Simulation summary

r²SCAN+SOC run on InY2Se in #166 finished: density of states within about 0.2 eV of the Fermi energy = 0.410 states/eV per atom, average electron speed at the Fermi level = 5.354 10⁵ m/s
mBEEF run on Ba2ScRuO6 in Fm-3m (remark: not the ground state) finished: magnetization M = 0.30 μB per atom
r2SCAN meta-GGA run on ZnHg3Te4 in #6, -2.4% axial strain in the [100] direction finished: cell volume per atom = 33.3 Å³/atom
PET-OMAD-S+D3(BJ) (machine-learned potential) run on ScSbSe3 in #11, +1% axial strain in the [100] direction (remark: without LO-TO splitting) finished: highest phonon wavenumber at q = 0 (without LO–TO splitting) = 268 cm^-1
r2SCAN meta-GGA run on SnMg2GeO6 in #146 finished: cell volume per atom = 10.5 Å³/atom
spline MEAM (force field) run on tantalum metal (Ta) in #229 finished: cell volume per atom = 18.4 Å³/atom; vs measured: volume = 18.06 Å³/atom (diffraction)
HSE03 run on Al2In2N3P in #8, +0.5% axial strain in the [001] direction finished: cell volume per atom = 15.1 Å³/atom
GGA-PBEsol run on polonium dioxide (PoO2) in #225, biaxially strained by +3% in the (001) plane, cell otherwise fixed (remark: without LO-TO splitting) finished: highest phonon wavenumber at q = 0 (without LO–TO splitting) = 435 cm^-1
r2SCAN meta-GGA run on VCo5 in Cmmm (remark: doubtful) finished: a-axis lattice constant = 3.508 Å, b = 10.74 Å, length of lattice vector c = 3.516 Å, ρ = 8.662 g/cc, average nearest-neighbour interatomic distance = 2.474 Å, average distance between V and its 12 nearest neighbours = 2.511 Å
r2SCAN meta-GGA run on L21 AlFe2Ta, biaxially strained by +2.4% in the (110) plane, cell otherwise fixed finished: total energy per atom referenced to zero strain = 24.52 meV atom⁻¹, average in-plane stress (σxx + σyy)/2 (tensile > 0) = 12.41 GPa
GFN1-xTB (tight binding) run on Pb2SeTe in #25, +0.8% axial strain in the [010] direction finished: total energy per atom referenced to zero strain = 1.340 meV atom⁻¹, uniaxial stress (+ tensile, − compressive) = 1.859 GPa
GGA-PBEsol run on orthorhombic ruthenium diboride, biaxial ε∥ = +1%, (010) plane finished: dimensionless electron–phonon coupling λel-ph = 0.411, mean free path le of conduction electrons at room temperature = 7.379 nm; vs measured: unstrained RuB2 (Pmmn): electron–phonon coupling constant = 0.37 (polycrystal, by McMillan's formula, McMillan formula)
optB88-vdW run on ScBN2 in #160 finished: theoretical Eg (direct) = 2.100 eV
PET-OMat-S (machine-learned potential) run on Cu4FeS4 in #121, at 1.5 GPa finished: lowest zone-center optical phonon frequency (negative if imaginary) = 75.45 cm^-1
r2SCAN meta-GGA run on In2Ni3W in #123 finished: density of states within about 0.2 eV of the Fermi energy = 0.677 states/eV per atom
GGA-PBEsol run on vanadium monoxide (VO) in #129, shear strain of +2.25% between the [100] and [001] directions finished: average nearest-neighbour interatomic distance = 2.036 Å, minimum distance from O to its nearest neighbors = 2.036 Å, largest O–ligand distance in the first coordination shell = 2.118 Å
PET-OMat-S (machine-learned potential) run on CdMgO2 in #160, biaxial ε∥ = +3.6%, (0001) plane finished: total energy per atom referenced to zero strain = 18.41 meV atom⁻¹, average in-plane stress (σxx + σyy)/2 (tensile > 0) = 5.435 GPa
PBEsol+DMFT run on IrCo4 in R-3m finished: highest long-lived on-site d-electron moment in the paramagnetic (PM) phase = 0.914 μB, largest unscreened (instantaneous) d-shell local moment = 1.674 μB, quasiparticle mass renormalization = 2.244
DD-r²SCANH run on 3R-tungsten disulphide, at 3 GPa finished: theoretical E_gap = 1.29 eV; vs measured: WS2 (3R, R3m) at ambient pressure: optical gap = 2.07 eV
r2SCAN meta-GGA run on CuRu2 in #155 finished: density of states within about 0.2 eV of the Fermi energy = 1.248 states/eV per atom, direction-averaged Drude plasma frequency = 3.080 eV, free-carrier plasma energy in the ab plane = 3.159 eV, intraband plasma energy for polarisation parallel to the c axis = 2.914 eV, (ρλ)_avg over directions = 10.33 10⁻¹⁶ Ω m², basal-plane ρλ = 10.81 10⁻¹⁶ Ω m²
SCAN run on zirconium digermanide (ZrGe2) in #70 finished: cell volume per atom = 17.9 Å³/atom; vs measured: ZrGe2 (Cmcm): volume = 17.78 Å³/atom (diffraction)
GGA-PBEsol run on GaZnHf4C2 in #187 finished: lowest zone-center optical phonon frequency (negative if imaginary) = 44.86 cm^-1, phonon contribution to the basal-plane electrical resistivity at room temperature = 28.67 μΩ cm, phonon contribution to the c-axis resistivity at room temperature = 196.0 μΩ cm, dimensionless electron–phonon coupling λel-ph = 0.707, mean free path le of conduction electrons at room temperature = 4.762 nm
rVV10 run on HfTeSe in #12 finished: cell volume per atom = 28.8 Å³/atom
GGA-PBEsol run on Al4TiAg3 in #123 (remark: without LO-TO splitting) finished: highest phonon wavenumber at q = 0 (without LO–TO splitting) = 297 cm^-1